Simulation summary

Within PBEsol, YLuNbAsO8 (space group I-4m2) (remark: without LO-TO splitting) is found to have a top optical phonon of 907 cm⁻¹.

Ir3Mo (space group No. 194) was studied in PET-OMat-S (machine-learned potential) (remark: without LO-TO splitting), where its top optical phonon equals 219 cm⁻¹.

Within optPBE-vdW, Ga2Ag2CaSr (space group No. 164) (remark: without LO-TO splitting) is found to have a top optical phonon of 177 cm⁻¹.

Within PBEsol, Na3CuCl4 (space group I-42m) (remark: without LO-TO splitting) is found to have a top optical phonon of 229 cm⁻¹.

W3Ti2Ta (space group No. 123) was studied in r2SCAN (remark: without LO-TO splitting), where its top optical phonon equals 260 cm⁻¹.

Within PET-OMat-S (machine-learned potential), L12 CoNi3 (ε_biax = +2.4% in the (001) plane, all other strains zero) (remark: without LO-TO splitting) is found to have a top optical phonon of 249 cm⁻¹.

Cs6Te2SeS (space group No. 143) was studied in HSE06 (remark: without LO-TO splitting), where its top optical phonon equals 380 cm⁻¹.

InZr2N MAX phase (ε = +1.5% along [0001], all other strain components zero) was studied in PBEsol (remark: without LO-TO splitting), where its top optical phonon equals 520 cm⁻¹.

Within r2SCAN, Ga2In2AsP3 (space group No. 160) (at 1 GPa) (remark: without LO-TO splitting) is found to have a top optical phonon of 477 cm⁻¹.

chalcopyrite cadmium germanium arsenide was studied in r2SCAN (remark: without LO-TO splitting), where its top optical phonon equals 262 cm⁻¹. As measured, CdGeAs2 (I-42d) has a highest zone-centre phonon of 274 cm⁻¹ (at room temperature, by Raman scattering, on a slice of an ingot).

rock-salt InP (space group Fm-3m) was studied in r2SCAN (remark: without LO-TO splitting), where its top optical phonon equals 158 cm⁻¹. When InP (zincblende, F-43m) is measured, the highest zone-centre phonon is 308.2 cm⁻¹ (4.2 K, quoted from earlier work).

Hg4CdSe3Te2 (space group No. 44) (biaxial ε∥ = -0.8%, (001) plane) was studied in r2SCAN (remark: without LO-TO splitting), where its top optical phonon equals 168 cm⁻¹.

HgZnTe2 (space group No. 156) (biaxial ε∥ = +1.5%, (11-20) plane) was studied in Stillinger-Weber (force field) (remark: without LO-TO splitting), where its top optical phonon equals 265 cm⁻¹.

Within PBEsol, Ga12Ru3Fe (space group No. 38) (biaxial ε∥ = +2.4%, (001) plane) (remark: without LO-TO splitting) is found to have a top optical phonon of 337 cm⁻¹.

LaBa2S3 (space group No. 164) (lattice parameters set to Ca2LaS3 values) was studied in HSE06 (remark: without LO-TO splitting), where its top optical phonon equals 315 cm⁻¹.

Sr2Ag2MgO2Se2 (space group I4/mmm) was studied in PBEsol (remark: without LO-TO splitting), where its top optical phonon equals 511 cm⁻¹.